Within HSE03, a (11-20) slab of trigonal Si3Sn [No. 156] (8.1 Å layer with hydrogen surface passivation) is found to have a theoretical Eg^dir of 2.392 eV.
Measurements on bulk TiO2 (anatase, I41/amd) find a smallest direct gap of 3.5 eV. A (100) slab of titania(B) [No. 12] (film 11.7 angstroms in thickness) was studied in HSE03, where its theoretical Eg^dir equals 4.288 eV.
When bulk SnSe (orthorhombic (GeS-type, Pnma)) is measured, the smallest direct gap is 1.07 eV (single crystal, 20 K, photoreflectance). A (001) slab of rock salt tin monoselenide (film 9.0 angstroms in thickness) was studied in BLYP, where its theoretical Eg^dir equals 0.405 eV.
A (001) slab of monoclinic As3IZn2 [No. 15] (film 3.9 angstroms in thickness) was studied in HSE06@PBE, where its theoretical Eg^dir equals 2.141 eV.
A sheet of MoSSe [P3m1] (1 layer) was studied in rVV10, where its theoretical Eg^dir equals 1.512 eV.
In experiments on bulk Mg2Ge (antifluorite, Fm-3m), the smallest direct gap is 1.64 eV (E0 transition at k = 0, tentative assignment, electroreflectance). A (111) slab of antifluorite magnesium germanide (film 14.8 angstroms in thickness) was studied in HSE06@PBE, where its theoretical Eg^dir equals 1.250 eV.
Within DFT (PBE), a (100) slab of orthorhombic HZO [No. 59] (film 5.4 angstroms in thickness) is found to have a theoretical Eg^dir of 2.590 eV.
A (111) slab of cubic potassium hexabromoplatinate (film 17.3 angstroms in thickness) was studied in r2SCAN meta-GGA, where its theoretical Eg^dir equals 1.491 eV.
trigonal Pb3S2Se [No. 164] was studied in HSE06 hybrid DFT, where its theoretical Eg^dir equals 0.730 eV.
Within HSE06@PBE, orthorhombic CdS3Zn2 [No. 36] is found to have a theoretical Eg^dir of 2.842 eV.
Experimentally, bulk BiSI (Pnma) has a smallest direct gap of 1.63 eV (room-temperature photoluminescence peak). Within DFT (PBE), a (010) slab of demicheleite-(I) (bismuth sulfide iodide) [No. 62] (film 8.3 angstroms in thickness) is found to have a theoretical Eg^dir of 1.951 eV.
Measurements on bulk InGaZnO4 (R-3m) find a band gap of 3.27 eV (powder, optical gap). A (11-20) slab of rhombohedral IGZO [No. 160] (film 4.9 angstroms in thickness) was studied in HSE06+D3(BJ) (remark: doubtful: the cells may differ in a second way, such as a distortion that only some of them made, so their differences needn't come from the stated change), where its theoretical Eg^dir equals 2.678 eV.
Experimentally, bulk Zn2SiO4 (willemite, R-3) has a band gap of 5.4 eV. A (010) slab of orthorhombic zinc silicate [No. 55] (film 14.0 angstroms in thickness) was studied in PBE+D3(BJ), where its theoretical Eg^dir equals 2.045 eV.
rhombohedral zinc dichloride [No. 166] was studied in HSE06@PBE, where its theoretical Eg^dir equals 5.775 eV.
Experimentally, bulk KCl (rock-salt, Fm-3m) has a band gap of 8.5 eV (approximate). The (110) surface of B2 KCl [Pm-3m] (13.6 Å film) was studied in HSE06@PBE, where its theoretical Eg^dir equals 5.472 eV.
Within HSE06 hybrid DFT, an atomically thin sheet of rhombohedral GeO3Ti [No. 148] (2-layer) is found to have a theoretical Eg^dir of 2.743 eV.
Measurements on bulk BaCeO3 (perovskite, Pnma) find a band gap of 3.2 eV. Within r2SCAN+D4, the (001) surface of BaCeO3 [Pnma] (12.4 Å film) is found to have a theoretical Eg^dir of 2.296 eV.
In the lab, bulk ZrTiO4 (alloy, Pbcn) shows a band gap of 3.65 eV (diffuse reflectance at room temperature). A (100) slab of tetragonal zirconium titanate [No. 119] (film 5.9 angstroms in thickness) was studied in HSEsol, where its theoretical Eg^dir equals 4.303 eV.
Within DFT (PBE), a (010) slab of monoclinic Ge3SSeTe [No. 8] (film 4.0 angstroms in thickness) is found to have a theoretical Eg^dir of 1.158 eV.
When MgSiN2 (Pna21) is measured, the smallest direct gap is 6.35 eV (film, optical transmittance). Within HSE06 hybrid DFT, β-NaFeO2-type magnesium silicon nitride is found to have a theoretical Eg^dir of 5.809 eV.
Within PBE0@PBE, the (11-20) surface of MgZnTe2 [P3m1] (11.2 Å film) is found to have a theoretical Eg^dir of 3.463 eV.
Within HSE06@PBE, an atomically thin sheet of monoclinic AsPSi2 [No. 8] (thickness 1 layer) is found to have a theoretical Eg^dir of 2.469 eV.
Experimentally, LiCl (Fm-3m) has a band gap of 9.4 eV (NaCl structure). Within HSE06@PBE, B1 lithium chloride is found to have a theoretical Eg^dir of 7.870 eV.
A (10-10) slab of trigonal Pb2SeSnTe2 [No. 164] (film 15.4 angstroms in thickness) was studied in HSE06 hybrid DFT, where its theoretical Eg^dir equals 0.759 eV.